Within r2SCAN, Ce4N2Se3 in #62 is found to have a magnetisation of 0.21 T.

Within r2SCAN, Sc4Si2N in #139 is found to have a magnetisation of 0.062 T and a spin polarisation at Fermi level of 49 %.

Ni15ZnSn4 in #123 was studied in r2SCAN, where its magnetisation equals 0.11 T and its spin polarisation at Fermi level equals -62 %.

Within r2SCAN, Y3Ni2 in Cmmm is found to have a magnetisation of 0.061 T and a spin polarisation at Fermi level of -3 %.

Ca2MnRhO6 in C2/m was studied in r2SCAN+U, where its magnetisation equals 0.43 T and its spin polarisation at Fermi level equals -100 %.

Within r2SCAN, Fe2RhPt5 in #55 is found to have a magnetisation of 0.97 T and a spin polarisation at Fermi level of 3 %.

Within r2SCAN, Hf3Pd2Zn7 in #166 is found to have a magnetisation of 0.13 T and a spin polarisation at Fermi level of -1 %.

Within r2SCAN, Co2Pd5Pt5 in #12 is found to have a magnetisation of 0.50 T and a spin polarisation at Fermi level of -32 %.

Within r2SCAN, Y3FeCo8 in #166 is found to have a magnetisation of 0.86 T and a spin polarisation at Fermi level of -59 %.

CuAmOTe in #129 was studied in r2SCAN, where its magnetisation equals 0.90 T and its spin polarisation at Fermi level equals 70 %.

Within r2SCAN+rVV10, AlCr2Te4 in #227 is found to have a magnetisation of 0.43 T and a spin polarisation at Fermi level of 90 %.

Within r2SCAN+rVV10, K2SrNpBr8 in P2/m is found to have a magnetisation of 0.077 T.

Within r2SCAN, CoS2 in Pa-3 is found to have a magnetisation of 0.28 T and a spin polarisation at Fermi level of 100 %. Measurements on it find a net moment of 0.31 μB/atom (from the magnetisation, on a single crystal).

Within r2SCAN+rVV10, Cs2SrU3S8 in #160 is found to have a magnetisation of 0.14 T.

Within r2SCAN, Rh12ZnB6 in #204 is found to have a magnetisation of 0.094 T and a spin polarisation at Fermi level of 19 %.

Within r2SCAN, Y6NiIn2 in #189 is found to have a magnetisation of 0.15 T and a spin polarisation at Fermi level of 63 %.

Within r2SCAN, MgNi4Au in #216 is found to have a magnetisation of 0.27 T and a spin polarisation at Fermi level of -48 %.

Within r2SCAN, Cr3Fe2N in #92 is found to have a magnetisation of 0.46 T and a spin polarisation at Fermi level of -16 %.

Co2Mn3Ti(PO4)6 in #1 was studied in r2SCAN+U, where its magnetisation equals 0.082 T.

Within r2SCAN+U, KNa2UBr6 in #146 is found to have a magnetisation of 0.10 T.

CaEuCr2O6 in #31 was studied in r2SCAN+U, where its magnetisation equals 1.18 T and its spin polarisation at Fermi level equals 100 %.

HfZrFe4 in #216 was studied in r2SCAN, where its magnetisation equals 0.96 T and its spin polarisation at Fermi level equals 6 %.

Within r2SCAN, Li3La2CeS6 in #12 is found to have a magnetisation of 0.042 T.

TiCoRhSi in F-43m was studied in r2SCAN, where its magnetisation equals 0.45 T and its spin polarisation at Fermi level equals 100 %.